First-principles data

formula	space group	system	experimental value	theory	remark	result
COS	R3m	-	COS (R3m): highest zone-centre phonon = 2004 cm⁻¹ (film, 65 K, infrared transmission at normal incidence)	rVV10	without LO-TO splitting	ω$_{max}$(Γ) 1962 cm-1
Eu$_2$NiPdZn$_2$Al$_4$	Amm2	-	-	PBEsol	-	volumetric mass density 6.363 g/cm^3; mean nearest-neighbour (NN) spacing 2.564 Å; cell length a 5.868 Å; lattice parameter b 5.864 Å; lattice parameter c 10.73 Å; mean Ni–neighbor distance (5 nearest neighbors) 2.398 Å
AlBAs2	R3m	at 5 GPa	-	LDA	-	mean atomic volume 17 Å³ per atom
Cs2AuBr	P4/mmm	-	-	r²SCAN	without LO-TO splitting	ω$_{max}$(Γ) 79 cm-1
MgAgZn	Imma	-	-	HSE06	-	mean atomic volume 18 Å³ per atom
AgTlSnCl6	P312	-	-	r²SCAN	-	volumetric mass density 3.870 g/cm^3; mean nearest-neighbour (NN) spacing 2.575 Å; cell length a 6.833 Å; lattice parameter c 6.830 Å; ⟨d$_{NN}$⟩ for Cl 2.461 Å
MoV$_2$C$_2$	R$\bar{3}$m	-	-	AM05	-	electronic DOS in a window of about ±0.2 eV centered on the Fermi energy 0.750 states/eV per atom
SbInF$_6$	R$\bar{3}$	-	-	PET-MAD-S 1.6+D3(BJ) (machine-learned potential)	without LO-TO splitting	ω$_{max}$(Γ) 533 cm-1